DFT results

* CaCuGe (P-6m2): r2SCAN average volume per atom 19.9 Å3/atom; vs expt.: CaCuGe (Pna21): volume 19.46 Å³/atom (diffraction)
* Ag₂CuSbO₄ (P1, No. 1): r2SCAN average volume per atom 14.5 Å3/atom
* arsenic trisulfide (As₂S₃) (Pnma, No. 62), spin polarisation off: r²SCAN+rVV10 average volume per atom 22.0 Å3/atom; vs expt.: As2S3 (P21/c): volume 23.38 Å³/atom (diffraction)
* BaAs2S4 (P21/c): r²SCAN+rVV10 average volume per atom 24.5 Å3/atom